DFT results

- Ge₂Si (Fm3̄m, no. 225): MACE-MPA-0 (machine-learned potential) mean atomic volume 19.5 Å^3/atom
- L12 Pt₃Lu: PET-OMAD-S (machine-learned potential) mean atomic volume 16.4 Å^3/atom [experiment: volume 16.33 Å³/atom (diffraction)]
- RuO2 (P42/mnm), +3% biaxial strain in the (001) plane: GGA-PBEsol mean atomic volume 10.6 Å^3/atom [experiment: unstrained RuO2 (P42/mnm): volume 10.45 Å³/atom (diffraction)]
- rock-salt zirconium(IV) carbide (Fm3̄m, no. 225): r²SCAN mean atomic volume 13.1 Å^3/atom [experiment: volume 12.98 Å³/atom (298 K, diffraction)]
- rhombohedral tetraaluminium tricarbide (R3̄m, no. 166), uniaxial strain ∥ [0001]: +2.25%: DFT-LDA mean atomic volume 11.5 Å^3/atom [experiment: unstrained Al4C3 (R-3m): volume 11.42 Å³/atom (diffraction)]
- Al₂NP (R3m, no. 160), (0001) plane strained biaxially by -2.4%: PET-MAD-S 1.6+D3(BJ) (machine-learned potential) mean atomic volume 14.2 Å^3/atom
- alpha-germanium(II) telluride, (0001) plane strained biaxially by +2.4%: GGA-PBE mean atomic volume 28.6 Å^3/atom [experiment: unstrained GeTe (Fm-3m): volume 27.16 Å³/atom (diffraction)]
- Rb₂PtC₂ (P3̄m1, no. 164), (0001) plane strained biaxially by -1.5%: GGA-PBEsol mean atomic volume 25.0 Å^3/atom [experiment: unstrained Rb2PtC2 (P-3m1): volume 26.08 Å³/atom (diffraction)]